Calculated properties

| formula | symmetry | system | experiment | theory | remark | result |
|---|---|---|---|---|---|---|
| BaAgCuSe2 | Cmme | - | - | r2SCAN+D3(BJ) | doubtful: it includes the strain energy of another functional's geometry | heat of formation -0.99 eV/atom |
| CoAgCu3 | R3m | -2% equibiaxial strain in (0001) | - | MACE-MPA-0 (machine-learned potential) | - | cell volume per atom 12.8 Å^3/atom |
| gamma-Si3N4 | - | - | Si3N4 (P63/m): volume = 10.39 Å³/atom (150 K, diffraction) | PET-OMAD-S (machine-learned potential) | - | cell volume per atom 8.3 Å^3/atom |
| La3Mg4Sc | P4/mmm | - | - | HSE06 | - | computed Eg 0.00 eV |
| BiAs7Te12 | Pm | - | - | HSE06+D3(BJ) | doubtful | computed minimum direct energy gap 0.744 eV |
| Sr3Ag2Zn2P4 | P-3m1 | +1.2% biaxial strain in the (10-10) plane | - | r2SCAN | - | cell volume per atom 22.7 Å^3/atom |
| In3Se2S | Immm | - | - | r2SCAN | - | cell volume per atom 24.4 Å^3/atom |
| CaWO4 | P2/c | - | CaWO4 (scheelite, I41/a): formation enthalpy = -1645.2 kJ/mol (298.15 K) | LDA | doubtful: it includes the strain energy of another functional's geometry | heat of formation -2.99 eV/atom |
| Ba2InGaO5 | Cm | -0.5% equibiaxial strain in (001) | - | PBEsol | - | reciprocal of the direction-averaged inverse hole effective mass 3.529 m0; energy relative to the unstrained structure 0.455 meV/atom; average of the two in-plane principal stresses (tension taken as positive) -0.764 GPa |
| SrCoMgGa2 | P4/mmm | - | - | PBEsol | - | 589 nm reflectivity 51.25 %; index of refraction at 589 nm 4.075; Im(ñ) at 589 nm 2.771; index of refraction at 193 nm 0.937; Im(ñ) at 193 nm 1.991 |
| NbS2 | P63/mmc | -3% uniaxial deformation along [11-20] | - | HSE06+D3(BJ) | - | cell volume per atom 17.3 Å^3/atom |
| C7BrF4N | Pna21 | at a pressure of 3 GPa | - | revM11 | - | computed minimum direct energy gap 9.076 eV |
| AlBNP | C2/m | at 5 GPa | - | MN15-L | - | electron band mass 0.51 m0 |
| CuInSn | P4mm | - | - | PET-OMAD-S (machine-learned potential) | - | VRH shear modulus G 4.78 GPa; VRH Young's modulus 13.94 GPa; elastic stiffness constant C11 69.65 GPa; elastic stiffness constant C12 48.77 GPa; elastic stiffness constant C13 52.39 GPa; elastic stiffness constant C33 65.02 GPa |
| SnZnSe2 | P3m1 | at a pressure of 4 GPa | - | LC-ωPBE | - | computed minimum direct energy gap 4.688 eV |
| GaS | P63/mmc | hexagonal wurtzite as starting point | - | LDA | doubtful: it includes the strain energy of another functional's geometry | relative energy E_rel (reference: Pnnm structure) 207.2 meV/atom |